Compound & Symmetry & Theory & Volume [Å³ per atom] & measured \\
\hline
orthorhombic WMo & Cmmm & PET-MAD-S 1.6 (machine-learned potential) & 15.9 & - \\
monoclinic Cd$_{3}$In$_{2}$SnO$_{8}$ & Cm & LDA & 13.8 & - \\
orthorhombic CrGeTe$_{2}$ & Pnnm & PET-OMat-S (machine-learned potential) & 25.9 & - \\
cubic Ge$_{3}$As$_{4}$ & P$\bar{4}$3m & LDA & 22.7 & - \\
trigonal LuCuNI & P3m1 & PBEsol & 19.5 & - \\
HfZrAs4 & Pmn21 & PET-OMat-S (machine-learned potential) & 19.2 & - \\
Ti2C & Fd-3m & PET-OMat-S (machine-learned potential) & 13.4 & - \\
L21 LuAu$_{2}$In & - & PET-OMat-S (machine-learned potential) & 20.5 & volume = 19.84 Å³/atom (diffraction) \\
δ-GaSe & P63mc & PBE+D3(BJ) & 24.5 & volume = 24.41 Å³/atom (diffraction) \\
orthorhombic Ni$_{2}$AlSb & Pmn2$_{1}$ & PBE & 14.9 & - \\
trigonal InAlPAs & P3m1 & PBE & 24.9 & - \\
lautite (CuAsS) & - & PBEsol & 18.9 & volume = 19.35 Å³/atom (298 K, diffraction) \\
wurtzite BP & P6$_{3}$mc & PBE & 12.0 & BP (F-43m): volume = 11.77 Å³/atom (diffraction) \\
rhombohedral Sb$_{3}$As & R$\bar{3}$m & PET-OMat-S (machine-learned potential) & 29.8 & - \\
Hf8C5N & C222 & PET-OMat-S (machine-learned potential) & 14.1 & - \\
orthorhombic W$_{2}$Ag & Fmmm & EAM (force field) & 16.8 & - \\
trigonal InBPAs & P3m1 & PBEsol & 19.0 & - \\
monoclinic CdMgZn$_{2}$O$_{4}$ & Pm & r2SCAN & 12.9 & - \\
Ra & Im-3m & r²SCAN+SOC & 72.3 & volume = 68.22 Å³/atom (diffraction) \\
orthorhombic Ta$_{3}$Nb$_{3}$Sn$_{2}$ & Pmm2 & PET-MAD-S 1.6 (machine-learned potential) & 18.6 & - \\
Hf4C3N & Pm-3m & PBEsol & 12.0 & - \\
K2ICl & P4/mmm & r2SCAN & 38.3 & - \\
orthorhombic GeSiO$_{4}$ & Cmmm & r2SCAN & 8.5 & - \\
rhombohedral GeSb$_{2}$Te$_{4}$ & R3m & r²SCAN+rVV10 & 31.3 & - \\